Q: What does r2SCAN give for Fe7Pt4Ga (Pmmm)?
A: The formation energy is -0.26 eV/atom.

Q: What does evGW0 give for Ba6In4NOClF24 (Pm)?
A: The calculated band gap is 4.69 eV.

Task: estimate the HSE06 result for Bi4Tc3O12 (Aea2).
Answer: largest atomic moment 1.62 μB, magnetisation 0.00 T and lead of parallel spins over the best other order -98 meV per magnetic atom

Q: What does r2SCAN give for NiAs-type manganese monoantimonide(10-10) (P6_3/mmc)?
A: The surface energy is 0.77 J/m2.

Task: estimate the PBEsol result for Li2Pd2H(111) (Cmce).
Answer: surface energy 1.17 J/m2

Task: estimate the a learned potential, on a structure that the potential relaxed and DFT didn't result for Hf2Fe2In (P4/mbm).
Answer: volume by a learned potential, on a structure that it relaxed and DFT didn't 17.32 Å³ per atom, formation energy by a learned potential, on a structure that it relaxed and DFT didn't -0.153 eV per atom and energy above rivals by a learned potential, on a structure that it relaxed and DFT didn't 119 meV per atom

Q: What does r2SCAN give for Pd2AuGaO5 (P-3m1)?
A: The density is 8.55 g/cm³, the energy above competing phases is 98 meV/atom, the cohesive energy is 3.98 eV/atom and the states at Fermi level is 0.19 per eV per atom.

Task: estimate the r2SCAN result for K2Cu4NiCoS5 (I-4m2).
Answer: magnetic moment 0.00 μB/atom

Q: What does PBEsol+DMFT at 600 K, paramagnetic give for Ca7Ru2O12 (R32) (double counting: following, bands: pbesol, kelvin: 600)?
A: The gap of the paramagnet by DMFT is 1.2 eV, the paramagnet's largest lasting local moment along one axis by DMFT is 2.33 μB and the largest instantaneous local moment along one axis by DMFT is 2.65 μB.

Q: What does r2SCAN+U give for Ni6FeO7 (P63/mmc)?
A: The largest atomic moment is 3.46 μB, the magnetisation is 0.00 T and the lead of parallel spins over the best other order is -101 meV per magnetic atom.

Experiment gives HfZn2 (Fd-3m) a volume of 16.34 Å³/atom (diffraction).
Q: What does r2SCAN give for HfZn2 (P6_3/mmc)?
A: The volume is 16.6 Å³/atom.

Q: What does r2SCAN+rVV10 give for VSI (P2_1/m) (remark: the magnetic order is undecided)?
A: The largest atomic moment is 1.74 μB, the magnetisation is 0.30 T and the lead of parallel spins over the best other order is 1 meV per magnetic atom.

Task: estimate the r2SCAN+U result for BiNi2ScO6 (R3).
Answer: shear modulus 79 GPa and Young's modulus 205 GPa

Q: What does r2SCAN+rVV10 give for AgPb3Se3Br (Pm-3m)?
A: The formation energy is -0.46 eV/atom.

Q: What does r2SCAN give for Ba3CaGeN4 (C2)?
A: The formation energy is -0.74 eV/atom.

Task: estimate the PBEsol+DMFT at 600 K with a fixed double counting result for Y3FeC4 (Immm) (double counting: fixed, bands: pbesol, kelvin: 600).
Answer: magnetic ions' share of the states at the poorer edge of the gap by DMFT, taken as 0 if there is no gap or a wide band sets it 0.00 %